| compound | space group | system | functional | remark | result | measured |
|---|---|---|---|---|---|---|
| PbZn3SSe3 | Cm, no. 8 | - | hybrid DFT (HSE06) | - | mean bond length between the Pb site and its 4 nearest neighbours 2.874 Å | - |
| BaNb2O6 | C2/m | - | r²SCAN+D3(BJ) | - | average high-frequency dielectric constant 3.892; long-wavelength index of refraction (isotropic average) 1.973 | - |
| PtS | P42/m | +1.5% biaxial strain in the (001) plane | DFT-LDA | - | E(ε) − E(0) 5.761 meV atom⁻¹; mean in-plane normal stress in the tension-positive convention 3.627 GPa | - |
| CaSiO3 | Cmcm, no. 63 | - | DFT (PBEsol) | - | cell volume per atom 9 Å³/atom | CaSiO3 (P-1): volume = 13.36 Å³/atom (diffraction) |
| Na6Ga2As3P | Cm, no. 8 | - | r²SCAN+D4 | - | enthalpy of formation -0.5 eV/atom | - |
| La2InCd | P4/mmm | - | PET-MAD-S 1.6 (machine-learned potential) | - | cell volume per atom 30 Å³/atom | - |
| Ti2RhZn | Fm-3m, no. 225 | - | PET-OMAD-S (machine-learned potential) | - | lowest zone-centre optic mode frequency (negative when imaginary) 69.31 cm-1 | - |
| ilmenite-type ZnGeO3 | R-3 | +3% biaxial strain in the (11-20) plane | DFT (r2SCAN) | doubtful: a label or description may not fit the structure that was computed | unit-cell parameter c 14.24 Å; crystal density 6.032 g cm⁻³ | ZnGeO3 (ilmenite type, high-pressure phase, R-3): a = 4.957, c = 13.86 Å |
| Cu | - | uniaxial [001] strain of -1% | DFT (r2SCAN) | - | N(E) within ~0.2 eV of E_F 0.285 states/eV per atom; average band velocity magnitude at E_F 11.41 10⁵ m/s; intraband plasma frequency ω_p (isotropic average) 9.280 eV; in-plane Drude plasma frequency 9.281 eV; Drude ħω_p (c-axis component) 9.278 eV; ⟨ρλ⟩ (orientational average) 6.550 10⁻¹⁶ Ω m² | unstrained Cu (Fm-3m): plasma energy = 9 eV (approximate, Drude plasma energy), plasma energy = 8.8 eV (Drude fit to optical data), plasma energy = 9.3 eV (bulk, Drude parameter) |
| HgCd3Te4 | Pmm2, no. 25 | - | DFT (PBEsol) | - | lowest zone-centre optic mode frequency (negative when imaginary) 23.58 cm-1; mean κ_lat (T = 300 K) 2.164 W/m-K; isotropic average of the lattice thermal conductivity tensor at room temperature in the absence of isotopic disorder 2.178 W/m-K | - |
| Mg3SSeTe | Imm2, no. 44 | - | DFT (PBEsol) | - | calculated E_gap 1.9 eV | - |
| Ti4GeC2P | P-6m2 | - | HISS | - | calculated E_gap 0.0 eV | - |